Simulation summary

Compound & Symmetry & Method & Remark & ΔH_f [eV atom⁻¹] & experimental value \\
\hline
Ga₇N₂P₅ & I4̄m2 & AM05 & doubtful: it includes the strain energy of another functional's geometry & -0.3 & - \\
Ta₂W₂Ir & I4/mmm & DFT (PBEsol) & - & -0.2 & - \\
K₃SF & Pm3̄m & DFT (PBEsol) & - & -1.7 & - \\
C₆H₁₄As₄O₄Te₂ & P1̄ & r2SCAN+D3(BJ) & - & -0.1 & - \\
SnBi₄S₇ & Cm & rev-vdW-DF2 & - & -0.5 & - \\
TiRhCo2 & P4/mmm & LAK & doubtful: it includes the strain energy of another functional's geometry & -0.1 & - \\
PdCu4Ag & F-43m & RPA@r2SCAN & - & 0.0 & - \\
Cu₂GeSe₃ (copper germanium selenide) & Cc & r2SCAN+D3(BJ) & doubtful: it includes the strain energy of another functional's geometry & -0.3 & formation enthalpy -170 kJ/mol (at 298 K, by electromotive force measurements) \\